DFT results

At the HSE level, Ti2PtSiGe (Cmmm) (remark: doubtful: the average over energy may be far from the value at the Fermi level itself, and can even change the other way) shows a density of states within about 0.4 eV of the Fermi level of 0.410 states/eV per atom.

Experimentally, unstrained YNi4B (P6/mmm) has a band gap of 0 eV (a metal, no gap). At the LDA level, YNi4B (P6/mmm) (+1% biaxial strain in the (0001) plane) shows a computed band gap of 0.00 eV.